Simulation summary

At the vdW-DF-cx level, Cu1 F8 Na4 Pd1 [P1̄] ((100)-plane biaxial strain: -0.8%) shows a largest local spin magnetic moment μ_spin of 0.675 μB.
As measured, Bi2 Mn1 Te4 (R-3m) has an ordered moment of 4.04 μB (for Mn, 10 K, neutron powder diffraction). At the PBE+D3(BJ) level, Bi2 Mn1 Te4 [R3̄m] shows a largest local spin magnetic moment μ_spin of 4.170 μB.
At the r2SCAN level, C1 Ca1 Fe1 O4 [Cccm] shows a largest local spin magnetic moment μ_spin of 3.550 μB.
At the PBE level, hexagonal Gd₂O₃ shows a largest local spin magnetic moment μ_spin of 6.881 μB.
At the r2SCAN level, Cr2 La1 Lu1 O6 [Pmc2₁] shows a largest local spin magnetic moment μ_spin of 2.790 μB.
According to r2SCAN, Fe1 Mg1 O2 [Pmmm] ((001)-plane biaxial strain: -0.5%) has a largest local spin magnetic moment μ_spin of 3.518 μB.
According to HSE06, Cl6 Cu1 Dy1 Tl2 [Fm3̄m] has a largest local spin magnetic moment μ_spin of 4.904 μB.
According to PBE+U, Ca2 Fe1 La1 O6 [R3̄] ((0001)-plane biaxial strain: -2.4%) has a largest local spin magnetic moment μ_spin of 3.097 μB.
At the PBE+U level, Mn2MoO6 [P42/mnm] shows a largest local spin magnetic moment μ_spin of 3.890 μB.
According to PBE, Al1 Fe8 Nb3 [P3m1] has a largest local spin magnetic moment μ_spin of 1.690 μB.
According to LDA, Al1 Bi2 Fe1 O6 [R3] ((0001)-plane biaxial strain: +1.5%) has a largest local spin magnetic moment μ_spin of 4.084 μB.
According to PBE, Li3CuF6 [P21/c] has a largest local spin magnetic moment μ_spin of 1.065 μB and an energy relative to the Pna21 phase of 19.05 meV per atom.
According to LDA, H12 N6 Ni1 O4 [C2/m] has a largest local spin magnetic moment μ_spin of 1.430 μB.
At the WC level, Ga1 Gd1 O3 [R3c] shows a largest local spin magnetic moment μ_spin of 6.910 μB.
According to HSE06, Cd1 Mn1 Te2 [P4/mmm] (remark: not the ground state) has a largest local spin magnetic moment μ_spin of 4.560 μB.
At the PBE level, Ga1 Pb11 V12 Zr2 [P6̄m2] shows a largest local spin magnetic moment μ_spin of 0.000 μB.
At the PBEsol level, FeZnSSe [Cm] shows a largest local spin magnetic moment μ_spin of 3.090 μB.
Experiment gives Ni1 O6 Ta2 (P42/mnm) an ordered moment of 1.93 μB (for Ni, at 2 K, by neutron diffraction, on a powder). At the PBEsol level, Ni1 O6 Ta2 [P1̄] (+2% (001) biaxial strain, out-of-plane dimension fixed) shows a largest local spin magnetic moment μ_spin of 1.525 μB, a ΔE vs. the undeformed cell of 6.314 meV per atom and a ⟨σ_∥⟩ (tension positive) of 3.867 GPa.
In experiments on MnWO4 (P2/c), the ordered moment is 4.6 μB (for Mn, at a low temperature, by neutron powder diffraction, on a polycrystal). According to PBE, MnWO4 [P2/c] (+4.5% biaxial strain in the (100) plane, other dimensions held) has a largest local spin magnetic moment μ_spin of 4.534 μB.
According to PBEsol+U, a sheet of NiV2O6 has a largest local spin magnetic moment μ_spin of 1.641 μB.
At the HSEsol level, a freestanding sheet of S2 V1 shows a largest local spin magnetic moment μ_spin of 1.221 μB.
At the PBE+U level, RbNa2MnO3 [Pnma] shows a largest local spin magnetic moment μ_spin of 3.900 μB.
According to PBE, O8 Ti3 V1 [C222] (-2% [100] uniaxial strain) has a largest local spin magnetic moment μ_spin of 0.838 μB.
According to PBE+U, Ni-diopside (CaNiSi₂O₆) has a largest local spin magnetic moment μ_spin of 1.810 μB.
At the r2SCAN+D3(BJ) level, a freestanding sheet of Bi1 Te3 V1 shows a largest local spin magnetic moment μ_spin of 2.224 μB.
According to r2SCAN, Suzuki phase Na₆MnCl₈ has a largest local spin magnetic moment μ_spin of 4.532 μB.
At the r2SCAN level, Mg1 Ni1 O6 Ti2 [R3] (at p = 7.5 GPa) shows a largest local spin magnetic moment μ_spin of 1.616 μB.
At the r2SCAN level, Ag2CdV2O7 [P-421m] shows a largest local spin magnetic moment μ_spin of 0.000 μB.
According to PBE+U, Cu1 F8 Mn1 Rb4 [I4/mcm] has a largest local spin magnetic moment μ_spin of 4.680 μB.
According to PBE, Pd2NiSb [Pmma] has a largest local spin magnetic moment μ_spin of 0.000 μB.
At the HSE06 level, Ba2 Mn1 O6 Sn1 [P4/mmm] (remark: not the ground state) shows a largest local spin magnetic moment μ_spin of 2.720 μB.
According to PBE+U, Mg2 Ni1 O7 Si2 [P4̄2₁m] has a largest local spin magnetic moment μ_spin of 1.800 μB.